First-principles data

crystal & symmetry & system & method & remark & result & lab value \\
\hline
KIn(TeO$_{3}$)$_{2}$ & Pnma & - & BEEF-vdW & - & mean atomic volume 17.6 Å3/atom & volume = 16.01 Å³/atom (298 K, diffraction) \\
rutile-type RuO$_{2}$ & - & - & BLYP & - & Ru spin magnetic moment m$_{s}$ 0.00 Bohr magnetons & - \\
MnSO4 & Cmcm & - & r²SCAN+rVV10 & - & theoretical E$_{gap}$ 3.64 eV & - \\
lacunar spinel GaV$_{4}$S$_{8}$ & F-43m & - & DFT (LDA) & - & elastic stiffness c33 160 GPa; elastic stiffness c44 62.2 GPa; elastic stiffness c66 62.2 GPa & - \\
Bi4GeTe7 & P-3m1 & on the r2SCAN+rVV10 structure & LC-ωPBE & - & theoretical minimum direct band gap 4.53 eV & band gap = 0.21 eV (powder, temperature dependence of resistivity in the intrinsic region) \\
wurtz-stannite Cu$_{2}$ZnSiS$_{4}$ & - & - & optB86b-vdW & - & formation energy per atom -0.59 eV atom⁻¹ & - \\
monoclinic CrS & - & - & SCAN & in its own antiferromagnetic order & magnetic moment per atom 0.00 Bohr magnetons per atom & - \\
211 MAX phase Ta$_{2}$AlC & - & - & revPBE+D3 & - & aggregate shear modulus 137 GPa; isotropic modulus of elasticity E 339 GPa; isotropic Poisson ratio ν 0.236; elastic stiffness c11 371 GPa; elastic stiffness c12 132 GPa; elastic stiffness c13 140 GPa & shear modulus = 121 GPa (211 MAX phase), Young's modulus = 292 GPa (polycrystal, experiment), Poisson's ratio = 0.2 (211 MAX phase) \\
Ba$_{3}$Dy$_{2}$P$_{4}$S$_{16}$ & Pbcn & - & HSE06+D3 & - & unit-cell edge length a 18.815 Å; lattice parameter b 10.113 Å; c-axis lattice parameter 12.436 Å & a = 19.112, b = 10.265, c = 12.602 Å (293 K, diffraction, on the paper's own axes) \\
BaFe$_{2}$Se$_{3}$ & Pnma & - & HSEsol & - & theoretical E$_{gap}$ 1.98 eV & band gap = 0.25 eV (single crystal, 300 K, optical conductivity onset from reflectivity) \\
Heusler Fe$_{2}$VSn & - & - & DFT-r2SCAN & - & Fe spin magnetic moment m$_{s}$ 2.22 Bohr magnetons & - \\
B2 CoAl & Pm-3m & - & r²SCAN+rVV10 & - & bulk elastic modulus 181 GPa & bulk modulus = 162 GPa \\